- CdSnO₂ (space group P4/nmm): SCAN density of states N(E) averaged over approximately E_F ± 0.2 eV 0.169 states/eV per atom
- PbCd₄S₄Se (space group I4̄m2): LDA effective mass of electrons 0.19 m_e
- Sc₂Ge₂Te₅ (space group P3̄m1), +4.5% equibiaxial strain in (0001): PBEsol0 calculated VBM–CBM gap 1.51 eV
- BiSb₃Se₂Te₄ (space group Imm2), P = 1.5 GPa: r2SCAN volume per atom 29.6 Å³ per atom
- ScNbO4 (space group P-4m2): LDA calculated lowest direct bandgap 2.196 eV; vs experiment: ScNbO4 (monoclinic wolframite-type, P2/c): band gap 4.8 eV (powder, UV-vis diffuse reflectance)
- cubic cadmium(II) telluride, uniaxial [111] strain of +1.2%: r2SCAN strain energy 0.726 meV per atom, uniaxial stress (tension positive) 0.618 GPa
- KAgBr₂ (space group P3̄m1), +0.75% equibiaxial strain in (0001): PBEsol unit-cell parameter a 4.267 Å, c 7.189 Å, crystallographic density D_x 4.493 g/cm^3, average nearest-neighbor distance 2.970 Å, minimum first-shell distance around K 3.240 Å, longest center-to-vertex distance in the K coordination polyhedron 3.595 Å
- Sc₂GaAlO₆ (space group Cm): LDA (remark: without LO-TO splitting) highest-frequency Γ mode without LO–TO splitting 780 1/cm
- TaVSe5 (space group Pmm2): PBE crystallographic density D_x 4.307 g/cm^3, average nearest-neighbor distance 2.342 Å, unit-cell parameter a 4.541 Å, b-axis length 15.20 Å, c 7.004 Å, mean first-shell distance ⟨R⟩ for the Se site 2.451 Å
- β-trigermanium tetranitride, uniaxial [11̄00] strain of -1.5%: PBEsol unit-cell parameter a 7.975 Å, c 3.088 Å, crystallographic density D_x 5.290 g/cm^3, average nearest-neighbor distance 1.832 Å, minimum first-shell distance around N 1.827 Å, longest center-to-vertex distance in the N coordination polyhedron 1.847 Å; vs experiment: unstrained Ge3N4 (phase not stated): density 5.2 g/cm³; unstrained Ge3N4 (β, P63/m): a = 8.028, c = 3.077 Å
- Mg₃PbS₄ (space group Pm3̄m), same cell size and shape as Mg₃CdS₄: PBE average nearest-neighbor distance 2.655 Å, mean distance d_avg of the 6 nearest atoms from the Pb site 2.655 Å
- InAl2As3 (space group P3m1): PET-OMat-S (machine-learned potential) volume per atom 25.4 Å³ per atom
- Zn5Se2Te3 (space group R3m): PBE hole effective mass m_h* harmonically averaged over directions 0.195 m_e
- Cd₂ZnS₃ (space group P3m1), same cell size and shape as Cd₂ZnSe₃: Stillinger-Weber (force field) B_0 49 GPa
- Ag₂Co₂AlGaO₆ (space group Pmm2), +2.4% equibiaxial strain in (001): RPBE (remark: not the ground state) density of states N(E) averaged over approximately E_F ± 0.4 eV 0.451 states/eV per atom, degree of spin polarisation around E_F -92.06 %, maximum local spin moment 2.577 μB
- CdZnTe2 (space group R3m), -1.5% biaxial strain in the (0001) plane: bond-order (force field) strain energy 2.768 meV per atom, mean in-plane stress σ_∥ (positive = tensile) -1.037 GPa